Calculated properties

formula, symmetry, system, theory, remark, result, measured
BaCa2Sn, Cmcm, -, r²SCAN, -, lattice constant a 5.169 angstrom; b-axis lattice constant 13.58 angstrom; lattice parameter c 9.122 angstrom; density 3.487 g/cm³; average distance from each atom to its closest neighbor 3.384 angstrom; shortest interatomic distance 3.253 angstrom, -
In2AlP3, Cm, -, HSE06, -, calculated band gap 2.15 eV, -
Sc3AsSe, P21/m, -, SG4, -, electronic DOS in a window of about ±0.4 eV centered on the Fermi energy 0.750 states/eV per atom, -
LaPt2Zn2, I4/mmm, -, optB88-vdW, doubtful: it includes the strain energy of another functional's geometry, formation energy -0.83 eV atom⁻¹, -
ordered PbS0.5Se0.5, P4mm, "point defect Au_Pb (next to 4 S and 2 Se), 6.25% Au", HSE06, -, calculated width of the largest electronic gap close to EF 0.872 eV; calculated energy of the lowest unoccupied state relative to the highest occupied state 0.000 eV, "undoped PbS0.5Se0.5 (alloy, Fm-3m): band gap 0.33 eV (300 K)"
Nb5Ru, P4/mmm, "point defect V_Ru (q = 0), 24-atom cell, Nb-rich", vdW-DF3-opt2, -, E_form 2.25 eV, -
Hg6SeSTe4, Cm, -, CAM-B3LYP, doubtful: it includes the strain energy of another functional's geometry, alloy formation enthalpy from the Cm parent compounds Hg3SeTe2 and Hg3STe2 0.580 meV atom⁻¹, -
CsCd2BO3Cl2, R32, -, mBEEF, -, atomic volume 27.5 Å³/atom, -
HfTaGe, I4/mmm, -, PBEsol, -, electronic DOS in a window of about ±0.4 eV centered on the Fermi energy 0.463 states/eV per atom, -
Ni2AuSn4(10-11) surface, R-3m, 7.2 Å film, HSE06, -, work function φ 4.38 eV, -
ordered Cd0.75Zn0.25S0.25Te0.75, R3m, -, MACE-MPA-0 (machine-learned potential), -, GH 14.78 GPa; Young's modulus E in the Hill approximation 39.44 GPa; elastic stiffness coefficient c11 63.30 GPa; elastic stiffness coefficient c12 28.98 GPa; elastic stiffness coefficient c13 25.04 GPa; elastic stiffness coefficient c33 72.81 GPa, -
PbBiO2F(010) surface, P21/m, 7.7 Å film, HSE06, -, calculated band gap 4.00 eV, -